Simulation summary

HISS run on La-Ti-Zn compound LaTi2Zn4 [No. 139] finished: calculated band gap = 0.00 eV
PBEsol run on Ag2SbS3 [Imm2] finished: bulk modulus K = 40 GPa
HSE06 run on Mg4ZnO5 [I4/mmm], at 12 GPa finished: calculated band gap = 5.06 eV
PBEsol run on lead cadmium selenide (PbCd5Se6) [No. 12], same cell size and shape as PbSn5Se6 (remark: doubtful: a control may not isolate what it is meant to, or may not be quite as described; without LO-TO splitting) finished: highest optical phonon frequency at Γ = 157 1/cm
HSE06 run on sodium yttrium ruthenium hydride (NaYRuH6) [No. 216], ε_biax = -2.4% in the (111) plane, all other strains zero finished: calculated smallest direct gap = 4.068 eV
TASK run on Cs2H5KOZr [No. 107] finished: calculated band gap = 3.38 eV
HSE06 run on sodium silver sulfide (NaAgS) [No. 194] finished: V/N = 20.7 Å^3/atom
SG4 run on fluorite-type CoSi2 [Fm-3m] finished: V/N = 12.5 Å^3/atom; vs measured: volume 12.87 Å³/atom (diffraction)